{"formula": "monoclinic Al₄N₃F₃", "sg": "C2, no. 5", "xc": "PBE", "mean atomic volume [Å^3/atom]": 10.0}
{"formula": "BaSb2O6", "sg": "P-31m", "expt.": "volume 15.59 Å³/atom (294 K, diffraction)", "xc": "MACE-MPA-0 (machine-learned potential)", "mean atomic volume [Å^3/atom]": 16.4}
{"formula": "orthorhombic TlBiCl₄", "sg": "Cmmm, no. 65", "xc": "SevenNet-l3i5 (machine-learned potential)", "mean atomic volume [Å^3/atom]": 37.3}
{"formula": "Hf2TiNbO8", "sg": "I-4m2", "xc": "PBE", "mean atomic volume [Å^3/atom]": 10.5}